DFT results

Calculations on Mg2PdAl in P63/mmc with PBEsol yield a cell volume per atom of 17.8 Å³ per atom.
Calculations on Sn2AuCuCa in P2/m (1 + 1 superlattice) with PET-MAD-S 1.6 (machine-learned potential) yield a cell volume per atom of 22.9 Å³ per atom.
With PBEsol+D3(BJ)-ATM, we obtain for ordered SrCuAl0.5Ga0.5N in P2_1/m (2 + 2 superlattice) a cell volume per atom of 16.3 Å³ per atom.
With SevenNet-0 (machine-learned potential), we obtain for Co2Cu in I4/mmm (remark: doubtful: it relaxed to a cell whose proportions differ from the given one's by over 8%) a cell volume per atom of 11.2 Å³ per atom.
With r2SCAN, we obtain for Rh4La2Si4ON in P4/mmm (1 + 1 superlattice) a cell volume per atom of 15.9 Å³ per atom.
Calculations on ordered LaCoSi1.5Ge1.5 in Pmm2 (1 + 1 superlattice) with PET-OMat-S (machine-learned potential) yield a cell volume per atom of 17.9 Å³ per atom.
Calculations on Au2WTaZr4 in P4/mmm (1 + 1 superlattice) with r2SCAN yield a cell volume per atom of 19.6 Å³ per atom.
Calculations on InPt5 in Cmmm with SevenNet-0 (machine-learned potential) yield a cell volume per atom of 16.4 Å³ per atom.
With SG4, we obtain for Cs2PdBiSb in C2/m (2 + 2 superlattice) (remark: doubtful: differences from other cells or methods may come from unequal k-meshes, smearings or other settings) a cell volume per atom of 38.4 Å³ per atom.
With PET-OMat-S (machine-learned potential), we obtain for ordered Ta0.5Nb0.5MnFe in Imm2 (1 + 1 superlattice) a cell volume per atom of 13.0 Å³ per atom.
With PBEsol, we obtain for ordered NiZr0.5Ti0.5 in Pm (1 + 1 superlattice) a cell volume per atom of 14.8 Å³ per atom.
In experiments on Rh3Ta (Pm-3m), the volume is 14.38 Å³/atom (diffraction). Calculations on L12 Rh3Ta in Pm-3m with HSE06 yield a cell volume per atom of 14.2 Å³ per atom.
Calculations on ordered Hg0.5Cd0.5Se in I-42d with PET-OMat-S+D3(BJ) (machine-learned potential) yield a cell volume per atom of 29.1 Å³ per atom.
Calculations on Ni4PdFe in P-3m1 (2 + 2 superlattice) with MACE-MPA-0 (machine-learned potential) yield a cell volume per atom of 12.0 Å³ per atom.
Calculations on Ga3AsSb2 in F222 with MACE-MPA-0 (machine-learned potential) yield a cell volume per atom of 22.4 Å³ per atom.
Calculations on PbZrCaBaO6 in C2/m (2 + 2 superlattice) with SevenNet-l3i5 (machine-learned potential) yield a cell volume per atom of 15.0 Å³ per atom.